Computed values

Ti<sub>2</sub>TaMo<sub>3</sub> (Cmmm), biaxially strained by -1% in the (001) plane by PET-OMAD-S (machine-learned potential) => energy relative to the unstrained cell 1.928 meV/atom, mean in-plane stress, positive in tension -1.950 GPa
Cs<sub>2</sub>LaLuS<sub>4</sub> (C2/m) by MACE-MPA-0 (machine-learned potential) => energy of formation -1.8 eV/atom
AsNbO<sub>4</sub> (Pmn2<sub>1</sub>), -1.2% uniaxial deformation along [001] by PBE+D3(BJ) => longest distance from O to its first shell of neighbours 2.052 Å, mean transverse strain 0.072 %
SnSiN<sub>2</sub>O (Cc) by HSE06+D3(BJ)-ATM => calculated smallest direct gap 3.896 eV
Sc<sub>4</sub>InN<sub>5</sub> (Immm) by PBE0 => calculated smallest direct gap 2.590 eV
InCuGa<sub>2</sub>O<sub>4</sub> (P-6m2), biaxially strained by -1.6% in the (10-10) plane by GGA-PBE => volume 12 Å³/atom
Cs2AgSbCl6 double perovskite (Fm-3m) by GGA-PBE => mean electron mass 0.35 m_e
SnGeTe2 (Pmn21) by PET-MAD-S 1.6 (machine-learned potential) (remark: doubtful: it includes the strain energy of another functional's geometry) => energy of formation -0.1 eV/atom
Pb<sub>2</sub>SnTiO<sub>6</sub> (Pmm2) by r²SCAN (remark: doubtful: it includes the strain energy of another functional's geometry) => energy of formation -2.1 eV/atom
HfZrSnS6 (P3m1), +1.5% biaxial strain in the (0001) plane by PBE+D3(BJ) => strain normal to the (0001) plane -0.780 %
ScAlO<sub>3</sub> (scandium orthoaluminate) (C2/m), biaxially strained by -0.8% in the (001) plane by rigid-ion Morse (force field) => volume 11 Å³/atom; vs experimental value: unstrained ScAlO3 (Pnma): volume 9.30 Å³/atom (283 K, diffraction)
wurtzite boron monophosphide, -1.5% uniaxial deformation along [11-20] by GGA-PBE (remark: without LO-TO splitting) => top optical phonon 815 cm-1; vs experimental value: unstrained BP (zinc blende, F-43m): highest zone-centre phonon 794 cm⁻¹ (300 K, Raman scattering)
FePtNi<sub>2</sub> (Pmm2) by EAM (force field) => shear modulus (Hill average) 51.18 GPa, Young's modulus (Hill average) 141.3 GPa, Poisson's ratio (Hill average) 0.381, longitudinal speed of sound in a polycrystal 4.448 km/s, transverse speed of sound in a polycrystal 1.953 km/s, elastic Debye temperature 291.7 K
PtLiSi (F-43m) by GGA-PBEsol => energy of formation -0.5 eV/atom
HfZrTi<sub>2</sub>O<sub>8</sub> (C222), biaxially strained by +0.75% in the (001) plane by GGA-PBEsol => energy relative to the unstrained cell 0.752 meV/atom, mean in-plane stress, positive in tension 1.460 GPa
Re<sub>4</sub>S<sub>3</sub>Se<sub>3</sub>Te<sub>2</sub> (Pm) by SCAN (remark: doubtful: it includes the strain energy of another functional's geometry) => energy of formation -0.2 eV/atom
Ca3SiSe (Imma), -3% biaxial strain in the (001) plane, other dimensions held by GGA-PBEsol => calculated band gap 0.3 eV
marcasite-type iron diselenide (Pnnm), -1.2% uniaxial deformation along [010] by GGA-PBE (remark: doubtful) => lattice constant a 4.812 Å, lattice constant b 5.706 Å, lattice constant c 3.604 Å, density 7.176 g/cm³, mean distance to the nearest neighbour 2.348 Å, shortest distance from Fe to its first shell of neighbours 2.348 Å; vs experimental value: FeSe2 (Pnnm): a = 4.804, b = 5.784, c = 3.586 Å (diffraction, on the paper's own axes); unstrained FeSe2 (Pnnm): density 7.134 g/cm³ (300 K)
WIrO<sub>6</sub> (P4/mmm), +2.4% uniaxial deformation along [001] by GGA-PBEsol => volume 14 Å³/atom
Ga<sub>2</sub>NP (P3m1), biaxially strained by -1.5% in the (0001) plane by GGA-PBEsol => strain normal to the (0001) plane 0.841 %
V<sub>3</sub>S<sub>4</sub> (trivanadium tetrasulfide) (P6<sub>3</sub>/m), -0.8% uniaxial deformation along [11-20] by GGA-PBE => calculated band gap 0.0 eV
trigonal tellurium (P3<sub>2</sub>21), biaxially strained by -0.8% in the (0001) plane by PET-MAD-S 1.6+D3(BJ) (machine-learned potential) => lowest optical phonon at the zone centre (negative if imaginary) 85.08 cm⁻¹
GeMo<sub>3</sub>C<sub>3</sub>Sn (P3m1), pressure: 10 GPa by PET-OMat-S (machine-learned potential) => volume 15 Å³/atom
PtPd<sub>2</sub>NiSi<sub>4</sub> (Pm) by SevenNet-l3i5 (machine-learned potential) (remark: without LO-TO splitting) => top optical phonon 361 cm-1